DFT results

Hf2ZrAlN [Cmcm] / r2SCAN / energy of formation: -1.08 eV per atom
Mn2Pt5Cd3 [P4/mmm] / r2SCAN / energy of formation: -0.55 eV per atom
NaLuPt6Ag2B2 [Amm2] / r2SCAN / energy of formation: -0.51 eV per atom
RuTaO4 [Cmmm] / r2SCAN / energy of formation: -2.15 eV per atom
lead tetroxide (Pb3O4) [Pbam] / HSE06 / energy of formation: -0.91 eV per atom [expt.: Pb3O4 (P42/mbc): formation enthalpy = -718.6 kJ/mol (298 K, Kubaschewski thermochemical tables)]
K3Sc3Po2Se4 [C2/m] / r2SCAN / energy of formation: -1.64 eV per atom
W6MoSi14N28 [R3] / r²SCAN+rVV10 / energy of formation: -1.17 eV per atom
NaLa10Ru4Rh6Si10 [I4/mmm], without spin polarization / r2SCAN / energy of formation: -0.90 eV per atom